Simulation summary

Task: estimate the r²SCAN+D3(BJ) result for 1T-TiSe2 in P-3m1.
Answer: lattice constant a 3.538 Å and c 6.042 Å
As measured, it has a = 3.536, c = 6.021 Å (powder X-ray diffraction).

Task: estimate the r2SCAN meta-GGA result for δ-hafnium mononitride (remark: doubtful: two programs disagree under PBEsol).
Answer: lattice constant a 4.511 Å and average nearest-neighbor distance 2.256 Å
As measured, HfN (Fm-3m) has a = 4.518 Å (fcc).

Task: estimate the DFT (PBEsol) result for a substitutional carbon impurity at the nitrogen site (next to 1 Pb and 3 Si) in PbSi5N8 in #166 (site fraction 1/16).
Answer: lattice constant a 5.674 Å, c 14.25 Å, mean dopant–neighbour distance over the 4 closest atoms 1.940 Å and relative change in volume per atom 0.634 %

Task: estimate the PBE+D3(BJ) result for Mg2ZnCl6 in C2/m.
Answer: lattice constant a 6.221 Å, lattice constant b 10.78 Å, c 6.203 Å, density ρ 2.768 g cm⁻³, average nearest-neighbor distance 2.480 Å and angle β between the conventional lattice vectors a and c 109.5 °